Computed values

According to BEEF-vdW, Hf$_{3}$Ge$_{2}$ (P4/mbm) has a unit-cell parameter a of 7.165 Å and a lattice constant c of 3.703 Å. In the lab, it shows a = 7.06, c = 3.72 Å (U3Si2 type).
At the r2SCAN, at 300 K with vibrations level, vanadium (V) (Im$\bar{3}$m) shows a volume per atom of 13 Å³ per atom. In the lab, V (Im-3m) shows a volume of 13.85 Å³/atom (diffraction).
According to B3LYP, lithium thiogallate (LiGaS$_{2}$) (Pna2$_{1}$) has a volume per atom of 21 Å³ per atom. In the lab, it shows a volume of 20.01 Å³/atom (diffraction).
At the PBE+D3 level, ErAG (erbium aluminum garnet) shows a longitudinal sound speed c$_{l}$ of 7.13 km s⁻¹, a S-wave velocity V$_{S}$ of 4.11 km s⁻¹ and a θ$_{Debye}$ of 617 K. Experimentally, it has a Debye temperature of 630 K.
At the DFT-LDA level, scheelite-type NaIO4 (I41/a) shows a static ε$_{r}$ of 10. Measurements on it find a static permittivity of 6.3 (scheelite structure, polycrystal, 298 K).
According to r²SCAN, red bronze Mo$_{3}$KO$_{9}$ has a unit-cell parameter a of 14.605 Å, a unit cell dimension b of 7.658 Å, a lattice constant c of 6.397 Å and a beta of 92.57 degrees.
According to r2SCANh, tetragonal cesium superoxide (remark: in its own antiferromagnetic order) has a net magnetic moment μ of 0.0 Bohr magnetons per atom.
At the BEEF-vdW level, 1T-zirconium disulfide (P$\bar{3}$m1) shows a unit-cell parameter a of 3.697 Å and a lattice constant c of 6.280 Å. Experimentally, it has a = 3.66, c = 5.825 Å (hexagonal).
According to SCAN, orthorhombic vanadium(V) oxide (Pmmn) has a unit-cell parameter a of 3.538 Å, a unit cell dimension b of 11.522 Å and a lattice constant c of 4.303 Å. Measurements on V2O5 (Pmmn) find a = 11.51, c = 4.37 Å (single crystal, on the paper's own axes).
At the r2SCAN+rVV10 with independent particles and HSE06's gap level, monoclinic gallium telluride (C2/m) (on the r2SCAN+rVV10 structure) shows a high-frequency dielectric constant of 8.94. In the lab, it shows an electronic permittivity of 6.2.
According to r2SCANh, Nb3Se5Cl7 (P21/m) has a calculated electronic band gap of 2.1 eV. Experiment gives it a band gap of 1.49 eV (monoclinic, 300 K).
At the BLYP level, KTP-type potassium titanyl arsenate shows a volume per atom of 16 Å³ per atom. When it is measured, the volume is 14.43 Å³/atom (293 K, diffraction).
At the PBE0 level, zincblende indium arsenide shows an isotropic modulus of rigidity of 30.7 GPa, an E$_{iso}$ of 78.6 GPa, an isotropic Poisson's ratio of 0.280, an elastic stiffness c11 of 87.1 GPa, an elastic stiffness c12 of 45.9 GPa and an elastic stiffness c13 of 45.9 GPa. As measured, it has a shear modulus of 31.4 GPa (zincblende, isotropic polycrystal average), a Young's modulus of 74 GPa, a Poisson's ratio of 0.3, a C11 of 83.4 GPa (cubic, single crystal, 298 K) and a C12 of 45.3 GPa (cubic ZnS structure).
According to HSEsol, MgAl2O4 spinel (Fd-3m) (remark: without LO-TO splitting) has a highest optical phonon frequency at Γ of 781 1/cm. When it is measured, the highest zone-centre phonon is 768 cm⁻¹ (cubic spinel, single crystal, confocal Raman).
At the RPBE level, α-Cr$_{2}$Zr shows a net magnetic moment μ of 0.0 Bohr magnetons per atom.
At the GGA-PBEsol level, layered perovskite distrontium ruthenate shows a formation energy per atom of -2.2 eV/atom.
According to HSE06+D3, Nb2SnC MAX phase (P63/mmc) has an incompressibility of 205 GPa. When it is measured, the bulk modulus is 180 GPa (MAX phase).
At the r²SCAN level, tetraberyllium boride (Be$_{4}$B) (P4/nmm) shows a volume per atom of 8 Å³ per atom. Experiment gives it a volume of 8.00 Å³/atom (diffraction).
According to revTPSS, brucite Mg(OH)2 (P-3m1) has a calculated min. direct gap of 4.52 eV.
At the PBE0 level, cubic scandium fluoride shows a volume per atom of 16 Å³ per atom. Experimentally, ScF3 (Pm-3m) has a volume of 16.15 Å³/atom (300 K, diffraction).
According to r2SCAN+D3, cubic cadmium telluride has an isotropic modulus of rigidity of 13.9 GPa, an E$_{iso}$ of 37.5 GPa, an isotropic Poisson's ratio of 0.352, an elastic stiffness c11 of 53.0 GPa, an elastic stiffness c12 of 36.7 GPa and an elastic stiffness c13 of 36.7 GPa. As measured, CdTe (F-43m) has a shear modulus of 14.2 GPa, a Young's modulus of 35.9 GPa (ceramic, 298 K, hot pressed), a Poisson's ratio of 0.41 (zincblende), a C11 of 53 GPa (zincblende) and a C12 of 36.7 GPa (cubic).
At the HSEsol level, Eu3S4 (I-43d) shows a volume per atom of 22 Å³ per atom. In experiments on it, the volume is 20.52 Å³/atom (diffraction).
At the HSE06+D3 level, ytterbium hexaboride (YbB$_{6}$) (Pm$\bar{3}$m) shows a unit-cell parameter a of 4.093 Å. Measurements on it find a = 4.144 Å (CaB6 type).
At the vdW-DF2 level, wulfenite (lead molybdate) shows a unit-cell parameter a of 5.589 Å and a lattice constant c of 12.519 Å. In the lab, it shows a = 5.431, c = 12.107 Å (scheelite type).
According to r²SCAN, ferroelectric sodium nitrite has a unit-cell parameter a of 3.488 Å, a unit cell dimension b of 5.389 Å and a lattice constant c of 5.514 Å. When it is measured, a = 3.642, b = 5.375, c = 5.653 Å (diffraction, on the paper's own axes).
At the BEEF-vdW level, Heusler GaFeCo$_{2}$ shows a formation energy per atom of -0.2 eV/atom. In the lab, it shows a formation enthalpy of -103.2 kJ/mol, or -0.2674 eV/atom (powder, 298 K, high-temperature direct synthesis calorimetry).
At the r²SCAN level, Th3P4-type La$_{3}$S$_{4}$ shows a formation energy per atom of -2.5 eV/atom. In experiments on La3S4 (I-43d), the formation enthalpy is -401 kcal/mol (298 K).
At the GGA-PBEsol level, K2FeGe3Se8 (P21) shows a formation energy per atom of -0.5 eV/atom.
According to r2SCAN0, filled skutterudite CeFe4P12 (Im-3) (on the r2SCAN structure) has a calculated min. direct gap of 2.35 eV. Measurements on CeFe4P12 (Im-3) find a band gap of 0.13 eV (filled skutterudite, single crystal, fit to activated behaviour).
At the r2SCAN0 level, α-InCl (P213) shows a calculated electronic band gap of 3.7 eV.
According to vdW-DF-cx, rubidium iron molybdate (RbFeMo$_{2}$O$_{8}$) (P$\bar{3}$m1) (remark: without LO-TO splitting) has a highest optical phonon frequency at Γ of 936 1/cm.
According to vdW-DF2, γ-CuI (F-43m) has an incompressibility of 30 GPa. Experimentally, it has a bulk modulus of 35.5 GPa.